Simulation summary

Q: What does HSE06 give for ZrMoZn4 (F-43m)?
A: The density of states within about 0.2 eV of the Fermi level is 0.329 states/eV per atom.

Q: What does G0W0+BSE give for NaAuICl (R3m)?
A: The binding energy of the lowest direct exciton is 1.165 eV and the refractive index at 589 nm with excitons is 1.844.

Task: estimate the PBEsol result for NaLuPoTe (R-3m) (2/2 superlattice).
Answer: static permittivity 17

Q: What does PBEsol give for NiPtAl4 (P4/mmm)?
A: The density of states within about 0.4 eV of the Fermi level is 0.414 states/eV per atom and the energy of mixing from PtAl2 and NiAl2 in the Fm-3m structure is 5.710 meV/atom.

Q: What does PBEsol give for CdHg5Se2Te4 (Cm)?
A: The energy of formation is -0.2 eV per atom.

Q: What does PET-OMAD-S (machine-learned potential) give for LaNiGe3 (I4mm)?
A: The volume is 18 Å³ per atom.

Task: estimate the B3PW91 result for cubic antiperovskite Ca3GeO (2 GPa).
Answer: computed band gap 0.8 eV
In the lab, Ca3GeO (Imma) shows an optical gap of 0.8 eV (from a Tauc plot for a direct gap, at room temperature, by diffuse reflectance, on a pressed powder).

Q: What does TPSS give for ordered GeS1.5Te0.5 (P3m1) (remark: doubtful: it includes the strain energy of another functional's geometry)?
A: The energy of formation is -0.1 eV per atom.

Task: estimate the PBEsol result for Ag2Cu2TiTe4 (I-42m) ((001) biaxial strain, ε_∥ = +1.5%, ε_⊥ = 0) (remark: without LO-TO splitting).
Answer: top optical phonon 267 cm⁻¹

Q: What does r2SCAN give for LiCuInAlSe4 (I-4)?
A: The hole mass (harmonic mean over directions) is 0.711 m_e, the highest zone-centre vibration of the computed cell is 380.6 cm⁻¹ and the energy of mixing from Cu2InAlSe4 and Li2InAlSe4 in the I-4 structure is 7.471 meV/atom.

Q: What does PBEsol give for Ba2YPdO6 (Fm-3m)?
A: The volume is 14 Å³ per atom.

Task: estimate the PBEsol result for KRhSSe (R3m).
Answer: elastic constant C13 37.48 GPa, elastic constant C33 86.39 GPa, elastic constant C44 26.32 GPa, Poisson's ratio (Hill average) 0.289, longitudinal speed of sound in a polycrystal 4.596 km/s and transverse speed of sound in a polycrystal 2.504 km/s

Task: estimate the LDA result for MnPd2In (Fm-3m) (biaxially strained by +1.5% in the (001) plane).
Answer: net moment 1.0 μB per atom

Task: estimate the SevenNet-0 (machine-learned potential) result for PdAg2Sn4 (R-3m).
Answer: shear modulus (Hill average) 8.85 GPa, Young's modulus (Hill average) 25.35 GPa, elastic constant C11 67.49 GPa, elastic constant C12 57.06 GPa, elastic constant C13 56.73 GPa and elastic constant C33 79.38 GPa

Task: estimate the optB88-vdW result for LuO3 (Cmcm) (biaxially strained by -1% in the (001) plane).
Answer: density of states within about 0.2 eV of the Fermi level 1.071 states/eV per atom

Task: estimate the PBEsol result for KInSi2O6 (C2/c).
Answer: bulk modulus 107 GPa

Q: What does r2SCAN give for Ir4NiSi2 (R-3m) (+4.5% biaxial strain in the (0001) plane, other dimensions held)?
A: The density of states within about 0.2 eV of the Fermi level is 0.632 states/eV per atom, the energy relative to the unstrained cell is 97.59 meV/atom and the mean in-plane stress, positive in tension is 22.65 GPa.

Task: estimate the HSE06 result for MgZnPbSnS4 (P2/m) (under uniaxial strain of +2.4% in the [010] direction).
Answer: computed band gap 0.5 eV

Task: estimate the PET-OMat-S (machine-learned potential) result for RePt5 (Cmmm).
Answer: lowest optical phonon at the zone centre (negative if imaginary) 89.90 cm⁻¹

Task: estimate the r2SCAN result for SrMgAl2Ge2 (P-3m1).
Answer: resistivity at 300 K 20 μΩ cm

Task: estimate the HSE06 result for Mo2IrZn (P4/mmm) (on the lattice of Fe2IrZn).
Answer: lowest optical phonon at the zone centre (negative if imaginary) 119.2 cm⁻¹

Task: estimate the r2SCAN+rVV10 result for SnSe (P3m1) (+2.4% biaxial strain in the (0001) plane).
Answer: lowest optical phonon at the zone centre (negative if imaginary) 139.8 cm⁻¹

Q: What does HSE06 give for NaYRuH6 (F-43m) (-0.8% biaxial strain in the (111) plane)?
A: The computed band gap is 4.0 eV.

Q: What does r2SCAN give for MgZn5Se6 (P3m1)?
A: The lowest optical phonon at the zone centre (negative if imaginary) is 30.05 cm⁻¹, the mean electronic relative permittivity is 5.924, the long-wavelength refractive index (mean over directions) is 2.434 and the birefringence (extraordinary less ordinary index) is -0.007.

Task: estimate the EAM (force field) result for Pd2PtCu (P4/mmm) (constrained to the Pd2PtAu lattice).
Answer: lowest optical phonon at the zone centre (negative if imaginary) 68.90 cm⁻¹

Q: What does PBEsol give for Y3Cu2Ag (P4/mmm)?
A: The resistivity at 300 K is 22 μΩ cm.

Q: What does PET-OMat-S (machine-learned potential) give for Sc2Zr2CoNiZn2 (I4mm)?
A: The volume is 17 Å³ per atom.

Q: What does AM05 give for CaScZn4 (F-43m) (remark: doubtful: it includes the strain energy of another functional's geometry)?
A: The energy of formation is -0.3 eV per atom.

Task: estimate the GAM result for HfGe3O8 (P2/m).
Answer: volume 11 Å³ per atom

Task: estimate the LC-ωPBE result for Cu2GaBS4 (I-4).
Answer: computed smallest direct gap 7.795 eV, shear modulus (Hill average) 54.83 GPa, Young's modulus (Hill average) 141.3 GPa, elastic constant C11 157.5 GPa, elastic constant C12 81.10 GPa and elastic constant C13 89.90 GPa

Task: estimate the PET-MAD-S 1.6 (machine-learned potential) result for Rb2Sc2F4BrCl3 (I4mm).
Answer: shear modulus (Hill average) 23.05 GPa, Young's modulus (Hill average) 58.70 GPa, highest zone-centre vibration of the computed cell 566.5 cm⁻¹, energy of mixing from RbScF2Cl2 and RbScF2Br2 in the P4/mmm structure 1.377 meV/atom, Poisson's ratio (Hill average) 0.274 and longitudinal speed of sound in a polycrystal 4.927 km/s

Q: What does PBEsol give for Ca4YScSe6 (C2/m)?
A: The bulk modulus is 62 GPa.